Simulation summary

AM05 predicts that AlNa3F6 in P21/c has a mean atomic volume of 12.2 Å³ per atom. In experiments on it, the volume is 11.74 Å³/atom (diffraction).
rVV10 gives NbBr5 in P-1 a mean atomic volume of 30.9 Å³ per atom. When it is measured, the volume is 30.28 Å³/atom (215 K, diffraction).